Relaxed structures from a DFT study of H on F's site in YF3 (Pnma)

They can include metastable forms and reference structures, such as a clean host or a free molecule. Learned potentials proposed many of the starting structures, and made any amorphous part.

A periodic cell (F143HY48, charge -3, atomic moments summing to 0.8 μB), relaxed in r2SCAN:
192
Lattice="0 -13.7217 0 12.7464 -6.8609 0 0 -6.8609 13.1298" pbc="T T T"
Y 0.824 -12.017 0.261
Y 7.203 -12.009 0.265
F 3.321 -8.588 0.258
Y 0.837 -5.156 0.298
Y 7.186 -5.149 0.283
F 11.627 -20.154 0.437
F 3.327 -15.431 0.393
F 9.683 -15.435 0.381
F 9.68 -8.574 0.371
F 11.673 -17.577 0.516
F 5.33 -13.297 0.543
F 11.642 -13.232 0.485
F 5.31 -10.744 0.515
F 11.665 -10.699 0.515
F 5.306 -6.424 0.507
F 5.315 -3.872 0.551
F 2.197 -10.767 1.514
F 8.494 -17.581 1.645
F 8.498 -13.282 1.649
F 8.513 -10.715 1.642
F 0.153 -8.391 1.642
F 8.508 -6.433 1.636
F 2.124 -6.35 1.646
F 2.169 -13.293 1.662
F 2.133 -3.826 1.666
F 6.534 -15.448 1.796
F 6.541 -8.582 1.784
F 0.141 -1.698 1.782
Y 10.398 -18.856 1.908
Y 4.035 -12.01 1.936
Y 10.394 -11.997 1.923
Y 3.984 -5.204 1.934
F 12.59 -19.031 2.433
Y 2.349 -15.424 2.49
Y 8.756 -15.431 2.48
Y 8.747 -8.575 2.46
F 6.256 -12.006 2.566
F 12.569 -11.925 2.556
F 6.241 -5.167 2.569
F 4.247 -16.738 2.719
F 10.584 -16.724 2.723
F 4.275 -14.181 2.71
F 10.599 -14.121 2.716
F 4.284 -9.902 2.718
F 10.62 -9.835 2.719
F 4.266 -7.308 2.684
F 10.607 -7.29 2.678
Y 2.157 -8.85 2.842
H 0.418 -9.977 3.191
F 7.424 -16.734 3.84
F 1.078 -14.174 3.844
F 7.431 -14.158 3.832
F 7.455 -9.865 3.828
F 7.453 -7.287 3.83
F 0.94 -7.138 3.78
F 1.045 -2.983 3.859
F 9.383 -18.872 3.953
F 9.395 -11.979 3.983
Y 5.563 -8.568 4.041
F 3.046 -5.135 4.02
Y 11.935 -22.205 4.121
Y 5.546 -15.462 4.097
F 3.233 -12.108 4.057
Y 11.95 -15.462 4.205
Y 0.977 -11.546 4.403
Y 7.202 -12.007 4.646
Y 0.79 -5.103 4.642
Y 7.21 -18.872 4.651
F 3.358 -15.472 4.765
F 9.635 -15.441 4.781
F 9.69 -8.563 4.762
F 3.51 -8.475 4.79
F 11.623 -20.149 4.894
F 5.321 -17.599 4.912
F 5.374 -13.333 4.931
F 11.633 -13.214 4.93
F 5.362 -10.728 4.926
F 11.666 -10.665 4.923
F 5.344 -6.423 4.895
F 11.634 -17.568 4.961
F 8.498 -20.158 6.039
F 2.115 -17.582 6.048
F 8.494 -17.608 6.039
F 8.473 -13.273 6.03
F 8.487 -10.712 6.037
F 2.053 -6.412 6.006
F 2.196 -13.366 6.058
F 6.514 -15.472 6.174
F 0.12 -15.447 6.215
F 2.121 -10.925 6.243
F 6.514 -8.566 6.151
Y 3.987 -18.914 6.28
Y 10.426 -18.887 6.292
Y 4.026 -12.057 6.311
Y 10.373 -11.99 6.304
F 12.587 -15.278 6.4
Y 2.116 -8.68 6.529
Y 2.346 -15.422 6.832
Y 8.707 -15.446 6.832
Y 8.703 -8.573 6.838
F 6.213 -18.884 6.956
F 6.241 -12.015 6.97
F 12.568 -11.978 6.975
F 10.591 -21.036 7.118
F 12.476 -18.864 7.112
F 4.23 -16.747 7.098
F 4.29 -14.193 7.108
F 4.179 -9.873 7.08
F 10.584 -9.859 7.116
F 4.164 -7.291 7.089
F 10.543 -16.725 7.161
F 10.495 -14.103 7.175
F 7.404 -21.024 8.22
F 1.051 -16.726 8.235
F 7.422 -16.739 8.225
F 1.047 -14.159 8.246
F 7.416 -14.164 8.223
F 7.401 -9.857 8.217
F 1.01 -9.844 8.239
F 1.049 -7.286 8.256
F 3.038 -18.866 8.371
F 9.412 -18.894 8.388
F 3.085 -12.058 8.438
F 9.395 -11.976 8.386
Y 5.452 -8.585 8.425
Y 11.914 -22.299 8.486
Y 5.53 -15.463 8.492
Y 11.877 -15.418 8.532
Y 7.205 -18.888 9.014
Y 0.833 -11.995 9.017
Y 7.194 -12.002 9.028
Y 0.837 -5.166 9.016
F 3.33 -15.444 9.149
F 9.686 -22.303 9.152
F 9.659 -15.442 9.183
F 11.685 -24.445 9.287
F 5.311 -20.157 9.272
F 11.688 -20.169 9.322
F 5.326 -17.608 9.27
F 11.674 -17.567 9.336
F 5.336 -13.3 9.283
F 11.669 -13.272 9.292
F 5.312 -10.734 9.279
F 3.432 -8.593 9.314
F 2.128 -20.159 10.43
F 8.486 -20.158 10.416
F 2.132 -17.592 10.411
F 8.487 -17.597 10.42
F 2.128 -13.299 10.422
F 8.486 -13.284 10.418
F 2.122 -10.717 10.423
F 8.485 -10.72 10.417
F 6.501 -22.305 10.543
F 6.518 -15.45 10.542
F 0.133 -15.445 10.546
F 0.129 -8.564 10.606
Y 4.014 -18.884 10.657
Y 10.392 -18.87 10.672
Y 4.008 -12.012 10.659
Y 10.382 -12.001 10.673
Y 8.701 -22.302 11.208
Y 8.696 -15.441 11.227
Y 2.364 -8.581 11.235
F 12.593 -25.741 11.315
F 6.227 -18.884 11.324
F 12.594 -18.849 11.335
Y 2.356 -15.44 11.254
F 6.225 -12.001 11.328
F 4.272 -16.742 11.422
F 4.271 -14.152 11.425
F 10.587 -14.167 11.44
F 10.59 -23.584 11.463
F 4.257 -21.009 11.505
F 10.581 -21.016 11.467
F 10.584 -16.72 11.479
F 4.245 -9.888 11.515
F 1.023 -14.115 12.541
F 7.411 -23.589 12.596
F 7.415 -21.021 12.599
F 1.01 -16.74 12.557
F 7.398 -16.726 12.601
F 7.397 -14.156 12.598
F 1.049 -9.863 12.615
F 1.052 -7.294 12.625
F 3.038 -18.913 12.687
F 9.386 -18.86 12.724
F 3.036 -11.999 12.719
F 9.386 -12 12.725
Y 5.53 -22.311 12.871
Y 11.913 -22.273 12.859
Y 5.479 -15.442 12.882
Y 11.904 -15.439 12.85

A periodic cell (F143HY48, charge -1, atomic moments summing to 0.7 μB), relaxed in r2SCAN:
192
Lattice="0 -13.7217 0 12.7464 -6.8609 0 0 -6.8609 13.1298" pbc="T T T"
Y 0.834 -12.006 0.269
Y 7.219 -12.011 0.272
Y 0.839 -5.147 0.27
Y 7.211 -5.142 0.274
F 3.335 -15.436 0.399
F 9.711 -15.438 0.399
F 3.322 -8.589 0.375
F 9.699 -8.574 0.385
F 11.678 -20.151 0.512
F 11.687 -17.589 0.511
F 5.34 -13.292 0.542
F 11.693 -13.283 0.516
F 5.329 -10.732 0.508
F 11.681 -10.722 0.514
F 5.324 -6.422 0.511
F 5.335 -3.862 0.546
F 2.155 -6.429 1.624
F 8.515 -17.577 1.668
F 2.14 -13.291 1.662
F 8.518 -13.294 1.668
F 2.136 -10.734 1.658
F 8.515 -10.726 1.657
F 0.191 -8.573 1.731
F 8.51 -6.425 1.657
F 2.137 -3.861 1.67
F 6.545 -15.438 1.809
F 6.53 -8.576 1.791
F 0.139 -1.712 1.799
Y 10.397 -18.856 1.916
Y 4.029 -12.006 1.905
Y 10.405 -12.018 1.924
Y 4.024 -5.153 1.914
F 12.601 -18.896 2.539
Y 2.353 -15.434 2.461
Y 8.784 -15.434 2.502
F 12.606 -11.963 2.549
Y 2.334 -8.595 2.485
Y 8.733 -8.576 2.456
F 6.243 -12.003 2.568
F 6.241 -5.151 2.571
F 4.248 -16.717 2.709
F 10.649 -16.737 2.731
F 4.25 -14.156 2.708
F 10.651 -14.141 2.727
F 4.265 -9.868 2.674
F 10.617 -9.852 2.71
F 4.263 -7.29 2.678
F 10.612 -7.289 2.709
H 1.026 -9.889 3.749
F 1.042 -7.203 3.744
F 1.052 -14.153 3.838
F 7.441 -9.861 3.839
F 7.441 -7.289 3.841
F 1.05 -2.979 3.849
F 7.435 -16.721 3.856
F 7.434 -14.153 3.853
F 9.422 -18.866 3.995
F 3.06 -12.003 3.969
F 9.417 -12 3.993
F 3.051 -5.135 3.982
Y 5.547 -15.439 4.096
Y 5.55 -8.575 4.076
Y 11.906 -8.561 4.106
Y 12.013 -15.47 4.196
Y 7.207 -18.868 4.649
Y 0.842 -11.985 4.596
Y 7.205 -12.005 4.646
Y 0.822 -5.115 4.627
F 3.39 -8.576 4.676
F 3.335 -15.439 4.752
F 9.698 -15.444 4.779
F 9.698 -8.571 4.761
F 11.691 -20.141 4.892
F 5.319 -17.586 4.902
F 11.725 -17.592 4.934
F 5.319 -13.291 4.9
F 11.707 -13.261 4.929
F 5.325 -10.723 4.895
F 11.679 -10.702 4.902
F 5.323 -6.428 4.89
F 8.502 -20.156 6.039
F 2.131 -17.568 6.029
F 8.486 -17.601 6.042
F 2.14 -13.306 6.015
F 8.48 -13.277 6.035
F 2.108 -10.792 6.016
F 8.499 -10.718 6.037
F 2.077 -6.386 6.006
F 0.136 -15.433 6.178
F 6.503 -15.439 6.178
F 6.509 -8.574 6.159
Y 4.007 -18.887 6.29
Y 10.395 -18.868 6.303
Y 4.016 -11.999 6.297
Y 10.388 -12.009 6.299
F 12.605 -15.369 6.41
Y 2.164 -8.591 6.626
Y 2.351 -15.431 6.829
Y 8.712 -15.439 6.827
Y 8.709 -8.577 6.844
F 6.218 -18.876 6.949
F 12.58 -18.884 6.975
F 6.224 -12.003 6.951
F 12.583 -11.979 6.97
F 10.609 -21.019 7.087
F 4.237 -16.724 7.091
F 10.547 -16.746 7.144
F 4.243 -14.155 7.093
F 4.173 -9.856 7.071
F 10.605 -9.856 7.092
F 4.171 -7.298 7.062
F 10.521 -14.116 7.162
F 7.406 -21.019 8.222
F 1.055 -16.716 8.226
F 7.418 -16.725 8.226
F 1.054 -14.154 8.225
F 7.418 -14.153 8.227
F 1.038 -9.87 8.23
F 7.404 -9.855 8.221
F 1.054 -7.284 8.26
F 3.039 -18.857 8.367
F 9.408 -18.892 8.376
F 3.041 -12.022 8.372
F 9.404 -11.977 8.378
Y 5.466 -8.575 8.443
Y 11.911 -22.298 8.476
Y 5.532 -15.44 8.481
Y 11.88 -15.429 8.534
Y 0.839 -18.881 9.021
Y 7.199 -18.878 9.023
Y 0.835 -11.993 9.018
Y 7.199 -11.999 9.025
F 9.694 -22.297 9.136
F 3.327 -15.436 9.139
F 9.667 -15.443 9.172
F 11.692 -24.439 9.286
F 11.69 -20.156 9.285
F 5.304 -20.143 9.269
F 5.317 -17.584 9.283
F 11.678 -17.59 9.302
F 5.317 -13.295 9.285
F 11.679 -13.276 9.3
F 5.306 -10.733 9.269
F 3.431 -8.575 9.307
F 8.497 -20.154 10.416
F 2.134 -20.138 10.445
F 2.134 -17.583 10.411
F 8.496 -17.593 10.421
F 2.131 -13.29 10.411
F 8.497 -13.283 10.42
F 2.13 -10.726 10.431
F 8.494 -10.72 10.418
F 6.503 -22.297 10.551
F 0.135 -15.439 10.551
F 6.509 -15.437 10.56
F 0.141 -8.576 10.6
Y 4.022 -18.872 10.67
Y 10.39 -18.872 10.673
Y 4.018 -12 10.667
Y 10.389 -11.999 10.672
Y 8.708 -22.298 11.203
Y 2.346 -15.437 11.212
Y 8.715 -15.437 11.221
Y 2.369 -8.575 11.233
F 12.597 -25.729 11.332
F 6.234 -18.872 11.327
F 12.598 -18.865 11.331
F 6.23 -12.004 11.328
F 10.601 -23.578 11.466
F 4.252 -20.991 11.52
F 10.601 -21.017 11.468
F 4.242 -16.72 11.461
F 10.602 -16.719 11.471
F 4.237 -14.154 11.467
F 10.604 -14.155 11.467
F 4.252 -9.88 11.516
F 7.432 -23.583 12.603
F 7.435 -21.015 12.604
F 1.052 -16.729 12.585
F 7.425 -16.719 12.607
F 7.423 -14.154 12.607
F 1.048 -14.145 12.577
F 1.058 -9.861 12.625
F 1.056 -7.29 12.625
F 9.416 -18.872 12.743
F 3.049 -11.998 12.74
F 9.412 -12.003 12.744
F 3.051 -18.859 12.751
Y 5.55 -22.3 12.867
Y 11.911 -22.297 12.859
Y 5.525 -15.437 12.86
Y 11.911 -15.438 12.855

A periodic cell (F143HY48, charge +1, atomic moments summing to 0.6 μB), relaxed in r2SCAN:
192
Lattice="0 -13.7217 0 12.7464 -6.8609 0 0 -6.8609 13.1298" pbc="T T T"
Y 0.833 -12.008 0.289
Y 7.205 -12.01 0.262
Y 0.835 -5.143 0.253
Y 7.22 -5.15 0.257
F 3.325 -15.441 0.378
F 9.705 -15.446 0.39
F 3.346 -8.573 0.359
F 9.707 -8.586 0.38
F 11.702 -20.151 0.547
F 5.31 -13.286 0.521
F 5.32 -10.721 0.519
F 11.695 -10.742 0.519
F 5.324 -6.427 0.507
F 5.322 -3.864 0.511
F 11.694 -17.587 0.554
F 11.714 -13.325 0.551
F 2.134 -3.87 1.647
F 8.503 -17.598 1.662
F 2.119 -13.284 1.685
F 8.492 -13.292 1.656
F 8.498 -10.73 1.657
F 2.131 -6.412 1.665
F 8.511 -6.429 1.667
F 6.495 -15.441 1.795
F 2.073 -10.693 1.805
F 6.517 -8.575 1.792
F 0.139 -1.737 1.801
Y 10.394 -18.875 1.924
Y 4.023 -12.008 1.92
Y 10.385 -12.013 1.901
Y 4.042 -5.128 1.903
F 0.16 -8.713 1.951
Y 2.353 -15.459 2.441
Y 8.685 -15.446 2.433
Y 8.717 -8.581 2.445
Y 2.415 -8.505 2.366
F 12.628 -18.859 2.614
F 6.218 -12.008 2.573
F 12.607 -12.037 2.578
F 6.235 -5.147 2.567
F 4.24 -16.724 2.71
F 10.582 -16.72 2.741
F 4.229 -14.157 2.714
F 10.588 -14.158 2.701
F 10.607 -9.879 2.703
F 4.242 -9.844 2.691
F 4.266 -7.276 2.695
F 10.615 -7.309 2.714
F 7.419 -16.724 3.847
F 7.416 -14.157 3.844
F 7.42 -9.861 3.845
F 7.429 -7.295 3.849
F 1.052 -3.034 3.837
F 1.043 -14.228 3.86
F 1.058 -7.405 3.863
F 9.455 -18.85 4.016
F 3.02 -12.033 3.999
F 9.416 -12.014 3.984
F 3.039 -5.166 3.975
Y 5.527 -15.438 4.11
Y 11.818 -15.38 4.116
Y 5.544 -8.58 4.099
Y 11.887 -8.632 4.1
H 1.489 -9.822 4.233
Y 7.211 -18.868 4.644
Y 7.211 -12.011 4.641
Y 0.846 -5.161 4.642
Y 0.824 -12.193 4.685
F 3.28 -8.598 4.709
F 11.914 -17.536 4.821
F 3.319 -15.446 4.763
F 9.674 -15.426 4.761
F 9.694 -8.595 4.757
F 11.655 -20.179 4.892
F 5.313 -17.595 4.896
F 5.312 -13.289 4.898
F 11.686 -13.28 4.885
F 5.302 -10.727 4.886
F 11.693 -10.745 4.902
F 5.317 -6.437 4.896
F 2.058 -10.681 5.895
F 8.509 -20.15 6.032
F 2.133 -17.601 6.035
F 8.509 -17.583 6.038
F 8.505 -13.294 6.038
F 8.503 -10.73 6.036
F 2.138 -6.439 6.027
F 2.145 -13.311 6.067
F 0.17 -8.563 6.124
F 0.146 -15.437 6.169
F 6.515 -15.44 6.179
F 6.504 -8.59 6.175
Y 4.03 -18.873 6.297
Y 10.39 -18.87 6.291
Y 4.033 -12.015 6.288
Y 10.391 -12.007 6.306
Y 2.354 -15.465 6.849
Y 8.716 -15.439 6.846
Y 8.719 -8.58 6.834
F 6.235 -18.873 6.94
F 12.605 -18.909 6.918
F 6.223 -12.005 6.941
F 12.608 -12.024 6.944
Y 2.35 -8.558 6.851
F 10.654 -16.723 7.02
F 10.61 -21.014 7.09
F 4.246 -16.73 7.088
F 4.244 -14.164 7.086
F 10.627 -14.168 7.07
F 4.196 -9.873 7.064
F 10.616 -9.859 7.084
F 4.244 -7.305 7.073
F 7.42 -21.021 8.219
F 1.048 -16.731 8.229
F 7.424 -16.724 8.227
F 1.05 -14.169 8.233
F 7.426 -14.157 8.228
F 1.049 -9.881 8.18
F 7.423 -9.863 8.225
F 1.048 -7.303 8.224
F 9.42 -18.863 8.348
F 3.017 -12.003 8.331
F 3.037 -18.874 8.366
F 9.417 -12.013 8.365
Y 11.903 -22.304 8.489
Y 5.537 -15.441 8.482
Y 11.911 -15.446 8.477
Y 5.532 -8.584 8.476
Y 0.83 -18.873 9.029
Y 7.205 -18.874 9.02
Y 0.829 -12.019 9.024
Y 7.209 -12.009 9.023
F 9.7 -22.305 9.136
F 9.707 -15.458 9.111
F 3.322 -15.448 9.132
F 3.317 -8.576 9.125
F 11.689 -24.452 9.28
F 5.31 -20.157 9.272
F 11.688 -20.158 9.277
F 5.314 -17.593 9.275
F 11.689 -17.594 9.256
F 5.31 -13.289 9.269
F 11.69 -13.298 9.277
F 5.304 -10.729 9.258
F 8.511 -20.155 10.406
F 2.128 -20.148 10.421
F 2.124 -17.589 10.427
F 8.511 -17.592 10.408
F 2.127 -13.293 10.417
F 8.512 -13.297 10.409
F 2.127 -10.728 10.398
F 8.509 -10.73 10.416
F 6.51 -22.302 10.549
F 0.145 -8.585 10.541
F 0.142 -15.449 10.575
F 6.517 -15.439 10.554
Y 4.022 -18.869 10.674
Y 10.395 -18.878 10.668
Y 4.022 -12.008 10.665
Y 10.398 -12.011 10.674
Y 8.728 -22.303 11.208
Y 2.348 -15.443 11.2
Y 8.732 -15.443 11.201
Y 2.345 -8.577 11.207
F 12.603 -25.727 11.345
F 6.23 -18.872 11.319
F 12.606 -18.88 11.321
F 6.233 -12.006 11.312
F 10.622 -23.585 11.479
F 4.231 -21.009 11.468
F 10.623 -21.025 11.478
F 4.241 -16.722 11.46
F 10.623 -16.726 11.456
F 4.24 -14.159 11.453
F 10.621 -14.161 11.466
F 4.236 -9.859 11.455
F 7.431 -23.58 12.602
F 7.426 -21.019 12.598
F 7.438 -16.725 12.593
F 1.064 -14.182 12.643
F 7.443 -14.157 12.598
F 1.052 -9.863 12.595
F 1.055 -7.294 12.61
F 9.427 -18.877 12.745
F 1.072 -16.718 12.652
F 3.044 -12.012 12.737
F 9.43 -12.014 12.749
Y 5.535 -22.296 12.846
F 3.035 -18.829 12.791
Y 5.562 -15.438 12.831
Y 11.905 -22.317 12.871
Y 11.91 -15.44 12.857

A periodic cell (F71HY24, charge +2), relaxed in r2SCAN with forces of up to 0.26 eV/Å left:
96
Lattice="6.3732 -6.8609 4.3766 -6.3732 -6.8609 -4.3766 6.3732 0 -8.7532" pbc="T T T"
F 2.103 -6.409 -11.475
Y 2.333 -8.593 -10.734
F 1.033 -7.384 -9.309
F 3.021 -5.141 -9.161
Y 5.568 -1.706 -9.117
Y 5.492 -8.579 -9.039
Y 0.811 -5.356 -8.527
F 3.302 -8.573 -8.375
F -1.112 -6.433 -8.28
F 5.266 -3.841 -8.271
F 5.278 -10.725 -8.232
F 5.322 -6.435 -8.235
H 2.719 -2.901 -8.143
F 2.08 -3.655 -7.467
F 2.105 -10.737 -7.107
F 2.143 -6.386 -7.102
F 8.466 -6.384 -7.131
F 8.487 -3.854 -7.147
F 0.122 -8.561 -7.018
F 6.474 -1.741 -6.999
F 8.372 -10.698 -6.919
Y 4.008 -11.981 -6.844
F 6.465 -8.704 -6.84
Y 4.06 -5.174 -6.837
Y 8.693 -8.499 -6.563
Y 2.3 -8.59 -6.33
F -0.123 -5.134 -6.275
F 6.224 -12.04 -6.206
F 6.228 -5.166 -6.203
F -2.145 -7.255 -6.053
F 4.209 -7.295 -6.076
F 4.107 -2.993 -6.103
Y 2.31 -1.576 -6.114
F 4.242 -0.439 -6.09
F 4.182 -9.857 -6.003
F 1.044 -3.004 -4.978
F 7.413 -3.034 -4.951
F 1.018 -9.845 -4.919
F 7.449 -7.483 -4.91
F -5.329 -7.282 -4.918
F 1.015 -7.28 -4.947
F 2.98 -5.118 -4.858
F 9.382 -5.154 -4.786
F 3.06 -11.984 -4.74
Y -0.864 -8.557 -4.661
F -3.357 -5.057 -4.736
Y 5.518 -1.774 -4.705
Y 5.419 -8.488 -4.627
Y 0.791 -11.96 -4.081
F 9.519 -8.822 -4.08
Y 0.81 -5.144 -4.127
Y 7.207 -5.149 -4.125
F 5.704 -10.6 -4.027
F -3.074 -8.562 -4.036
F 3.256 -8.539 -4.026
F 3.302 -1.671 -4.016
F -1.099 -10.707 -3.869
F -1.085 -6.406 -3.88
F 5.299 -6.38 -3.91
F 11.647 -6.447 -3.888
F 5.281 -3.872 -3.915
F -1.078 -3.843 -3.921
F 2.126 -3.833 -2.769
F 2.12 -13.252 -2.699
F 2.106 -10.704 -2.704
F 2.104 -6.402 -2.735
F 8.508 -6.439 -2.737
F 0.107 -8.571 -2.569
F 6.541 -8.479 -2.572
F 0.11 -1.7 -2.595
Y 4.004 -11.997 -2.467
Y -2.374 -5.138 -2.494
Y 4.006 -5.119 -2.461
Y 2.305 -8.56 -1.962
Y 2.349 -1.693 -1.928
F -0.169 -11.988 -1.816
F 4.287 -9.839 -1.825
F -0.174 -5.121 -1.841
F 6.221 -5.149 -1.826
F -2.16 -9.851 -1.673
F -2.162 -7.287 -1.68
F 4.229 -7.289 -1.734
F -2.188 -2.956 -1.744
F 4.241 -2.966 -1.71
F 1.039 -2.984 -0.573
F 1.043 -9.837 -0.471
F 1.044 -7.313 -0.495
F 7.386 -7.243 -0.452
F 3.018 -5.137 -0.425
Y 5.516 -8.565 -0.336
F 3.321 -8.599 0.25
Y 0.818 -5.117 0.203
Y 0.797 -12.001 0.266
F 5.254 -6.43 0.524
Y 4 -5.117 1.909
F 4.143 -7.301 2.739

A periodic cell (F71HY24, charge +2), relaxed in r2SCAN with forces of up to 0.19 eV/Å left:
96
Lattice="6.3732 -6.8609 4.3766 -6.3732 -6.8609 -4.3766 6.3732 0 -8.7532" pbc="T T T"
F 2.09 -6.365 -11.53
Y 2.335 -8.566 -10.696
F 1.041 -7.303 -9.279
F 2.938 -5.156 -9.149
Y 5.515 -8.583 -8.993
Y 5.529 -1.733 -9.02
F 3.341 -8.596 -8.317
F -1.108 -6.41 -8.255
F 5.272 -3.876 -8.254
F 5.424 -13.26 -8.153
F 5.409 -10.757 -8.183
F 5.312 -6.446 -8.187
Y 0.844 -5.343 -8.224
F 2.103 -3.815 -7.19
F 2.126 -10.733 -7.077
F 8.494 -6.371 -7.055
F 8.488 -3.836 -7.101
F 0.15 -8.513 -6.963
F 2.203 -6.465 -6.983
F 6.506 -1.733 -6.958
Y 3.997 -11.997 -6.873
F 8.265 -10.677 -6.875
Y 4.055 -5.132 -6.784
F 6.562 -8.751 -6.683
H 7.3 -11.16 -6.407
Y 2.346 -8.617 -6.25
Y 8.795 -8.409 -6.313
Y 2.348 -1.684 -6.274
F -0.16 -5.199 -6.156
F 6.246 -5.143 -6.18
F 4.224 -2.982 -6.068
F 4.268 -0.409 -6.072
F 6.468 -11.768 -6.023
F 4.239 -9.893 -5.99
F 4.262 -7.307 -6.025
F -2.167 -7.245 -6.035
F 1.031 -9.852 -4.897
F 1.038 -7.289 -4.863
F 1.049 -3.014 -4.935
F 7.433 -2.995 -4.901
F 7.432 -7.371 -4.832
F 3.026 -5.128 -4.757
F 3.085 -11.968 -4.732
F 9.448 -5.145 -4.743
F -3.295 -5.026 -4.72
Y 5.521 -1.74 -4.652
Y -0.858 -8.546 -4.643
Y 5.45 -8.498 -4.576
Y 0.825 -11.997 -4.152
F 9.633 -8.58 -4.057
Y 0.82 -5.142 -4.057
Y 7.21 -5.134 -4.099
F -3.063 -8.562 -3.992
F 3.279 -8.572 -3.989
F 3.315 -1.692 -4.021
F -1.076 -10.695 -3.887
F 5.608 -10.643 -3.881
F 5.296 -6.381 -3.863
F 5.308 -3.854 -3.868
F -1.086 -6.422 -3.82
F -1.063 -3.857 -3.839
F 2.098 -13.229 -2.663
F 2.095 -10.711 -2.682
F 2.108 -6.408 -2.665
F 8.513 -6.405 -2.697
F 2.122 -3.856 -2.708
F 6.549 -8.533 -2.589
F 0.118 -1.723 -2.586
Y 3.999 -11.972 -2.487
F 0.105 -8.56 -2.516
Y -2.35 -5.159 -2.434
Y 4.018 -5.125 -2.441
Y 2.342 -1.719 -1.956
F -0.17 -11.981 -1.903
Y 2.323 -8.55 -1.902
F -0.171 -5.159 -1.785
F 6.238 -5.136 -1.835
F 4.265 -9.842 -1.734
F 4.234 -7.3 -1.686
F -2.21 -2.984 -1.695
F 4.239 -2.962 -1.69
F -2.138 -9.85 -1.632
F -2.176 -7.281 -1.623
F 1.042 -0.473 -0.571
F 1.077 -9.846 -0.481
F 7.441 -7.287 -0.504
F 1.026 -2.999 -0.541
F 1.046 -7.315 -0.431
F 3.029 -5.133 -0.372
Y 5.548 -8.571 -0.285
Y 0.882 -12.055 -0.012
Y 0.817 -5.124 0.261
F 3.327 -8.585 0.395
F 5.296 -6.41 0.484
Y 4.008 -5.082 1.858
F 4.295 -7.22 2.735
